formula & symmetry & system & functional & remark & result & experiment \\
\hline
3C-SiC & F-43m & +1.2% uniaxial strain along [001] & DFT (PBEsol) & doubtful & hole conductivity effective mass (directional harmonic mean) 0.512 m_e & unstrained SiC (3C, F-43m): hole mass = 0.45 m_e \\
tetragonal MgGe2O3 & #99 & - & rev-vdW-DF2 & - & V/N 15.2 Å³ per atom & - \\
rhombohedral tantalum molybdenum carbide TaMoC2 & #166 & (10-10) biaxial strain, ε_∥ = +3.6%, ε_⊥ = 0 & r2SCAN meta-GGA & - & DOS(E_F) 0.461 states/eV per atom; Fermi-surface average of v_F 5.948 10⁵ m/s & - \\
Ti5AlI2 & I4/mmm & -1% uniaxial strain along [001] & PBE+D3(BJ) & - & average strain perpendicular to the loading direction 0.151 % & - \\
rhombohedral Bi & R-3m & -1.5% uniaxial strain along [1-100] & MACE-MPA-0 (machine-learned potential) & - & V/N 36.9 Å³ per atom & unstrained Bi (R-3m): volume = 35.07 Å³/atom (78 K, diffraction) \\
Hg2SeS & P-4m2 & -3.6% biaxial strain in the (100) plane & rSCAN & - & V/N 26.9 Å³ per atom & - \\
molybdenum rhenium sulfide MoReS4 & - & nanosheet & DFT (PBEsol) & - & D(E) averaged from about 0.2 eV below to about 0.2 eV above E_F 0.511 states/eV per atom & - \\
Ca2ZnN2 & I4/mmm & +2.4% biaxial strain in the (001) plane, other dimensions held & DFT (PBEsol) & doubtful & static relative permittivity 17.6 & - \\
orthorhombic magnesium mercury oxide MgHg2O3 & #36 & - & r2SCAN meta-GGA & doubtful: it includes the strain energy of another functional's geometry & enthalpy of formation -1.11 eV atom⁻¹ & - \\
tetragonal tin magnesium oxide SnMgO2 & #129 & - & DFT (PBE) & without LO-TO splitting & highest optical phonon frequency at Γ 540 cm^-1 & - \\
monoclinic rubidium dihydrogen phosphate & #14 & - & DFT (PBE) & - & shear modulus (VRH average) 10.04 GPa; Hill-averaged Young's modulus 26.15 GPa & - \\
CuAu-ordered Ga2PAs & #115 & under biaxial strain of -1% in the (100) plane & DFT-LDA & - & V/N 20.6 Å³ per atom & - \\
tetragonal Cs2AuPI6 & #123 & - & MACE-MPA-0 (machine-learned potential) & - & lowest ω_opt(Γ) (< 0 if imaginary) -161.8 cm^-1 & - \\
InCl3 & - & sheet, on the lattice of InBr3 & rSCAN & doubtful & hole conductivity effective mass (directional harmonic mean) 5.744 m_e & - \\
gamma titanium aluminide & - & uniaxial [100] strain of +1% & MACE-MPA-0 (machine-learned potential) & - & V/N 16.2 Å³ per atom & - \\
orthorhombic Ta-Mn-Fe compound TaMnFe & #38 & - & PET-OMat-S (machine-learned potential) & - & bulk modulus K 203 GPa & - \\
CuAu-ordered silver indium selenide & - & - & DFT-LDA & doubtful & single-crystal elastic constant C44 20.94 GPa; VRH Poisson's ratio 0.394; v_L (polycrystal) 3.647 km/s; isotropic aggregate V_S 1.528 km/s; Debye temperature Θ_D from the average sound velocity 172.7 K & AgInSe2 (I-42d): transverse speed of sound = 1.51 km/s (by ultrasonic resonance interference, on a polycrystal); AgInSe2 (chalcopyrite, I-42d): Debye temperature = 138 K (single crystal); AgInSe2 (tetragonal chalcopyrite, I-42d): longitudinal speed of sound = 3.296 km/s (ceramic, ultrasonic resonance interference) \\
Ge2SbGaTe5 & P3m1 & -0.75% biaxial strain in the (0001) plane & rev-vdW-DF2 & - & V/N 28.2 Å³ per atom & - \\
AuCuO4Cl2 & - & nanosheet & r2SCAN meta-GGA & - & conduction band minimum below the vacuum level 6.12 eV & - \\
trigonal Al3P2As & #164 & - & DFT (PBEsol) & - & D(E) averaged from about 0.2 eV below to about 0.2 eV above E_F 0.296 states/eV per atom & - \\
rutile tin dioxide & - & uniaxial [001] strain of +3% & DFT (PBE) & - & hole conductivity effective mass (directional harmonic mean) 1.455 m_e; total energy per atom referenced to zero strain 9.363 meV/atom; uniaxial stress (+ tensile, − compressive) 7.938 GPa & - \\
trigonal Ni-Bi compound Ni2Bi3 & #164 & - & DFT (PBEsol) & - & D(E) averaged from about 0.2 eV below to about 0.2 eV above E_F 0.654 states/eV per atom & - \\
cubic Sn-Mg compound SnMg & #225 & - & DFT (PBEsol) & - & calculated E_g 0.00 eV & - \\
cubic Al-Pb compound Al2Pb & #225 & - & r2SCAN meta-GGA & - & density 5.404 g/cm^3; average distance from each atom to its closest neighbor 2.965 Å; cell parameter a 6.847 Å; average Al-site bond length (4 nearest neighbors) 2.965 Å & - \\